First-principles data

SevenNet-0+D3(BJ) (machine-learned potential) predicts that a sheet of CdGeBr6 (space group R3) (3 layers) has a cleavage energy E_cl of 0.16 J/m².
PBE+D3 gives BiSbTe3 (space group P2/m) (remark: doubtful: it includes the strain energy of another functional's geometry) a ΔH_f of -0.19 eV per atom.
GGA-PBEsol gives Hf2ZrSnO8 (space group P1) a cell volume per atom of 11.6 Å³/atom.
PET-MAD-S 1.6 (machine-learned potential) gives a niobium atom occupying a molybdenum lattice site (Nb_Mo) in tetragonal MoGeSi (space group #107) (1 in 9) an energy of substitution of -0.08 eV.
HSE gives a (11-20)-oriented hexagonal Na3Cl2Br surface (space group #187) (4.0 Å film) an electron affinity (EA) of 1.92 eV.
HSE06@PBE predicts that monoclinic Bi3SbTe6 (space group #8) has a theoretical VBM–CBM gap of 0.43 eV.
GGA-PBE gives cubic VCoSi (space group #216) a hole conductivity effective mass (directional harmonic mean) of 0.699 m_e, a VRH shear modulus G of 105.6 GPa, a VRH-averaged elastic modulus E of 267.9 GPa, an elastic modulus C11 of 320.9 GPa and an elastic modulus C12 of 128.5 GPa.
r²SCAN predicts that a Rb substitutional on K in tetragonal KAu4Sn2 (space group I4/mcm, #140) (substituted fraction x = 1/4) (remark: doubtful) has a density of states within about 0.4 eV of the Fermi energy of 0.328 states/eV per atom.
GGA-PBEsol predicts that the (11-20) face of rhombohedral strontium subnitride (Sr2N) (space group #166) (9.6 Å film) (remark: doubtful: it includes the strain energy of another functional's geometry) has a surface formation energy of 0.64 J/m².
GGA-PBE gives Al substituting for Ge in GeSi3 (space group R3m) (1 in 7) a lattice constant a of 3.908 Å, a c-axis length of 19.29 Å, a doped-site bond distance d_avg, averaged over the 4 nearest neighbours of 2.439 Å and a change in cell volume per atom of 0.522 %.
Measurements on CaAgAs (P-62m) find a volume of 21.32 Å³/atom (diffraction). r2SCAN+rVV10 predicts that CaAgAs (space group P-62m) has a cell volume per atom of 21.1 Å³/atom.
GFN1-xTB (tight binding) gives hexagonal NbW2MoS8 (space group #187) (remark: doubtful: it relaxed to a cell whose proportions differ from the given one's by over 8%) an elastic modulus C33 of 88.37 GPa, an elastic modulus C44 of 7.22 GPa and a Poisson's ratio (Hill) of 0.299.
MACE-MPA-0 (machine-learned potential) predicts that tetragonal KLaTi2O6 (space group #121) has a ΔH_f of -3.16 eV per atom.
HSE06@PBE gives triclinic ordered Hf0.25Zr0.75S2 (space group #1) a theoretical largest eigenvalue gap in the neighborhood of the Fermi level of 1.895 eV and a theoretical ε(lowest unoccupied) − ε(highest occupied) of 1.895 eV.
GGA-PBE gives a (101)-oriented tetragonal NiIn2 surface (space group #140) (6.3 Å film) a mean nearest-neighbor separation of 2.622 Å, an extent of the slab's atomic coordinates along the surface normal of 4.951 Å and a shortest interatomic contact of 2.589 Å.
LDA predicts that a (100)-oriented orthorhombic Ru3Pt surface (space group #44) (5.4 Å film) has a vacuum work function of 4.93 eV.
PET-OMat-S (machine-learned potential) predicts that cubic ordered Al0.25Ga0.75N (space group #215) has a VRH shear modulus G of 110.4 GPa, a VRH-averaged elastic modulus E of 273.1 GPa, an elastic modulus C11 of 263.3 GPa, an elastic modulus C12 of 127.8 GPa, an elastic modulus C44 of 153.1 GPa and a Poisson's ratio (Hill) of 0.237.
PBE+D3(BJ) gives monoclinic HfTaSe2Te2 (space group #6) a lattice constant a of 6.332 Å, a cell length b of 3.647 Å, a c-axis length of 6.357 Å, a ρ of 8.739 g/cm3, a mean nearest-neighbor separation of 2.680 Å and a β (conventional cell) of 90.01 deg.
HSE06@PBE gives a two-dimensional structure of rhombohedral Ta2Mo2O11 (space group #166) (2 layers) an ionization potential of 9.80 eV.
HSE gives rhombohedral Rb2SBr3I3 (space group #160) a theoretical largest eigenvalue gap in the neighborhood of the Fermi level of 1.456 eV and a theoretical ε(lowest unoccupied) − ε(highest occupied) of 1.456 eV.
PBE+D3 predicts that a two-dimensional structure of monoclinic LiBiCl4 (space group #12) (1 layer) (remark: doubtful: it includes the strain energy of another functional's geometry) has a ΔH_f of -1.31 eV per atom.
PET-OMat-S (machine-learned potential) predicts that orthorhombic Sr2Fe4P3Br3 (space group #38) has a K_0 of 37 GPa.
PBEsol+D3(BJ) gives zinc-blende AlP (space group F-43m) a cell volume per atom of 20.0 Å³/atom.
MACE-MPA-0+D3(BJ) (machine-learned potential) gives Cu substituting for Zn in ZnO (space group F-43m) (1 in 16) an energy of substitution of 2.41 eV.